{"formula": "Ni9CuO10", "sg": "P-1", "xc": "r²SCAN+U", "shear modulus [GPa]": 94.8, "Young's modulus [GPa]": 247, "Poisson ratio": 0.30, "density [g/cm³]": 6.80, "hydrostatic bulk modulus [GPa]": 208, "universal anisotropy index": 0.14}
{"formula": "RuAlO4", "sg": "P2_1/c", "xc": "r²SCAN", "shear modulus [GPa]": 116, "Young's modulus [GPa]": 299, "Poisson ratio": 0.29, "density [g/cm³]": 5.43, "hydrostatic bulk modulus [GPa]": 232, "universal anisotropy index": 2.1}
{"formula": "Bi2Sn3Se6", "sg": "R-3m", "xc": "r²SCAN+rVV10", "shear modulus [GPa]": 24.8, "Young's modulus [GPa]": 62.0, "Poisson ratio": 0.25, "density [g/cm³]": 6.76, "hydrostatic bulk modulus [GPa]": 40.0, "universal anisotropy index": 1.4, "measured": "Bi2Sn3Se6 (orthorhombic): density = 6.883 g/cm³ (calculated from X-ray cell)"}
{"formula": "Cu2NbTiSi4", "sg": "P4mm", "xc": "r²SCAN", "shear modulus [GPa]": 112, "Young's modulus [GPa]": 272, "Poisson ratio": 0.21, "density [g/cm³]": 5.73, "hydrostatic bulk modulus [GPa]": 157, "universal anisotropy index": 0.30}
{"formula": "MgFe2O4", "sg": "Fd-3m", "xc": "r²SCAN+U", "shear modulus [GPa]": 74.0, "Young's modulus [GPa]": 194, "Poisson ratio": 0.31, "density [g/cm³]": 4.38, "hydrostatic bulk modulus [GPa]": 174, "universal anisotropy index": 0.66, "measured": "density = 4.52 g/cm³ (spinel, given as specific gravity), bulk modulus = 170.5 GPa (spinel, 300 K, powder XRD equation of state); MgFe2O4 (alloy, Fd-3m): shear modulus = 80.1 GPa (ultrasonics at 300 MPa)"}
{"formula": "RhNiLa3", "sg": "C2/m", "xc": "r²SCAN", "shear modulus [GPa]": 7.2, "Young's modulus [GPa]": 20.3, "Poisson ratio": 0.41, "density [g/cm³]": 6.72, "hydrostatic bulk modulus [GPa]": 35.8, "universal anisotropy index": 16}
{"formula": "Cu2YSi", "sg": "Cmcm", "xc": "r²SCAN", "shear modulus [GPa]": 42.8, "Young's modulus [GPa]": 113, "Poisson ratio": 0.32, "density [g/cm³]": 6.24, "hydrostatic bulk modulus [GPa]": 105, "universal anisotropy index": 2.4}
{"formula": "Al24Zn3O40", "sg": "Cm", "xc": "r²SCAN", "shear modulus [GPa]": 102, "Young's modulus [GPa]": 263, "Poisson ratio": 0.28, "density [g/cm³]": 3.92, "hydrostatic bulk modulus [GPa]": 202, "universal anisotropy index": 0.92}
{"formula": "CrMo5V4", "sg": "P4/mmm", "xc": "r²SCAN", "shear modulus [GPa]": 80.4, "Young's modulus [GPa]": 218, "Poisson ratio": 0.35, "density [g/cm³]": 8.64, "hydrostatic bulk modulus [GPa]": 245, "universal anisotropy index": 0.95}
{"formula": "C4H12F3FeN2O4S", "sg": "P-1", "xc": "r²SCAN+rVV10", "shear modulus [GPa]": 15.3, "Young's modulus [GPa]": 39.3, "Poisson ratio": 0.28, "density [g/cm³]": 2.20, "hydrostatic bulk modulus [GPa]": 28.7, "universal anisotropy index": 0.82}
{"formula": "Nb5SiB2 T2 phase", "xc": "r²SCAN", "shear modulus [GPa]": 157, "Young's modulus [GPa]": 384, "Poisson ratio": 0.22, "density [g/cm³]": 7.52, "hydrostatic bulk modulus [GPa]": 227, "universal anisotropy index": 0.03}
{"formula": "NbInMg2O6", "sg": "R3", "xc": "r²SCAN", "shear modulus [GPa]": 82.2, "Young's modulus [GPa]": 211, "Poisson ratio": 0.29, "density [g/cm³]": 5.22, "hydrostatic bulk modulus [GPa]": 164, "universal anisotropy index": 0.13}